[r2SCAN+D3(BJ)] C17H10N5O8Te4 (P-1): VRH shear modulus G = 4.71 GPa, Hill Young's modulus EH = 12.70 GPa, Poisson's ratio (Voigt–Reuss–Hill average) = 0.347
[MACE-MPA-0 (machine-learned potential)] monoclinic Nb4CoPt3Si4 (Pm): VRH shear modulus G = 102.9 GPa, Hill Young's modulus EH = 272.6 GPa, Poisson's ratio (Voigt–Reuss–Hill average) = 0.325, longitudinal wave velocity of the polycrystalline aggregate = 6.136 km s⁻¹, speed of sound (shear waves, polycrystal) = 3.124 km s⁻¹, Debye characteristic temperature from elastic data = 424.4 K
[PET-OMat-S (machine-learned potential)] orthorhombic Ru3CuZn4 (Cmcm): VRH shear modulus G = 38.02 GPa, Hill Young's modulus EH = 105.6 GPa, Poisson's ratio (Voigt–Reuss–Hill average) = 0.389, longitudinal wave velocity of the polycrystalline aggregate = 4.676 km s⁻¹, speed of sound (shear waves, polycrystal) = 1.995 km s⁻¹, Debye characteristic temperature from elastic data = 280.9 K
[SevenNet-l3i5 (machine-learned potential)] orthorhombic Ti5VFe6 (Immm): VRH shear modulus G = 50.77 GPa, Hill Young's modulus EH = 140.7 GPa, Poisson's ratio (Voigt–Reuss–Hill average) = 0.385, longitudinal wave velocity of the polycrystalline aggregate = 6.348 km s⁻¹, speed of sound (shear waves, polycrystal) = 2.743 km s⁻¹, Debye characteristic temperature from elastic data = 394.1 K
[PET-OMat-S (machine-learned potential)] orthorhombic TaCr5 (Cmmm): VRH shear modulus G = 95.64 GPa, Hill Young's modulus EH = 249.8 GPa, Poisson's ratio (Voigt–Reuss–Hill average) = 0.306, longitudinal wave velocity of the polycrystalline aggregate = 5.973 km s⁻¹, speed of sound (shear waves, polycrystal) = 3.157 km s⁻¹, Debye characteristic temperature from elastic data = 450.1 K
[PBEsol] trigonal Ba2CdS3 (P-3m1): VRH shear modulus G = 16.51 GPa, Hill Young's modulus EH = 45.00 GPa, elastic modulus C11 = 71.96 GPa, elastic modulus C12 = 52.22 GPa, elastic modulus C13 = 41.72 GPa
[SevenNet-0 (machine-learned potential)] monoclinic La4AgO7 (C2/m): VRH shear modulus G = 37.52 GPa, Hill Young's modulus EH = 99.43 GPa, Poisson's ratio (Voigt–Reuss–Hill average) = 0.325, longitudinal wave velocity of the polycrystalline aggregate = 4.661 km s⁻¹, speed of sound (shear waves, polycrystal) = 2.373 km s⁻¹, Debye characteristic temperature from elastic data = 313.5 K
[PET-OMAD-S (machine-learned potential)] Cu2CdSnS3Se (Cc): VRH shear modulus G = 16.86 GPa, Hill Young's modulus EH = 46.40 GPa, maximum phonon frequency at Γ (simulation cell) = 318.8 1/cm, configurational energy relative to the ordered Cm structure containing 67% unlike pairs = 70.34 meV atom⁻¹, Poisson's ratio (Voigt–Reuss–Hill average) = 0.376, longitudinal wave velocity of the polycrystalline aggregate = 4.058 km s⁻¹
[PET-OMAD-S (machine-learned potential)] CuHg2ScSe4 (Cm): VRH shear modulus G = 12.32 GPa, Hill Young's modulus EH = 34.26 GPa, Poisson's ratio (Voigt–Reuss–Hill average) = 0.390, longitudinal wave velocity of the polycrystalline aggregate = 3.212 km s⁻¹, speed of sound (shear waves, polycrystal) = 1.363 km s⁻¹, Debye characteristic temperature from elastic data = 155.2 K
[PET-OMat-S (machine-learned potential)] cubic NiRhPdGa (F-43m): VRH shear modulus G = 43.27 GPa, Hill Young's modulus EH = 120.2 GPa, elastic modulus C11 = 192.6 GPa, elastic modulus C12 = 174.0 GPa, elastic modulus C44 = 104.0 GPa, Poisson's ratio (Voigt–Reuss–Hill average) = 0.389
[N12] tetragonal BaSrPb (P4/nmm), at the lattice parameters of BaCaPb: VRH shear modulus G = 10.94 GPa, Hill Young's modulus EH = 29.00 GPa, elastic modulus C11 = 41.76 GPa, elastic modulus C12 = 15.71 GPa, elastic modulus C13 = 22.08 GPa, elastic modulus C33 = 48.33 GPa
[PET-OMat-S (machine-learned potential)] MnS (P42/mnm) (remark: not the ground state): VRH shear modulus G = 16.59 GPa, Hill Young's modulus EH = 44.79 GPa, elastic modulus C11 = 75.32 GPa, elastic modulus C12 = 20.81 GPa, elastic modulus C13 = 45.01 GPa, elastic modulus C33 = 94.07 GPa
[HSE06+D3] orthorhombic CO2 (carbon dioxide) (Pnma): VRH shear modulus G = 3.26 GPa, Hill Young's modulus EH = 8.42 GPa, Poisson's ratio (Voigt–Reuss–Hill average) = 0.293 [measured: CO2 (Pa-3): Poisson's ratio = 0.26 (80 K); CO2 (solid, Pa-3): Young's modulus = 13.12 GPa (80 K)]
[MACE-MPA-0 (machine-learned potential)] monoclinic Na2YBiO4 (P2/m): VRH shear modulus G = 40.83 GPa, Hill Young's modulus EH = 103.2 GPa, Poisson's ratio (Voigt–Reuss–Hill average) = 0.264, longitudinal wave velocity of the polycrystalline aggregate = 4.751 km s⁻¹, speed of sound (shear waves, polycrystal) = 2.690 km s⁻¹, Debye characteristic temperature from elastic data = 361.1 K
[EAM (force field)] NiPtAg12 (P-1): VRH shear modulus G = 35.42 GPa, Hill Young's modulus EH = 95.85 GPa, Poisson's ratio (Voigt–Reuss–Hill average) = 0.353, longitudinal wave velocity of the polycrystalline aggregate = 3.732 km s⁻¹, speed of sound (shear waves, polycrystal) = 1.778 km s⁻¹, Debye characteristic temperature from elastic data = 234.4 K
[r2SCAN] trigonal Mg2PbF6 (P-31m): VRH shear modulus G = 31.37 GPa, Hill Young's modulus EH = 82.85 GPa, elastic modulus C11 = 128.8 GPa, elastic modulus C12 = 61.88 GPa, elastic modulus C13 = 58.32 GPa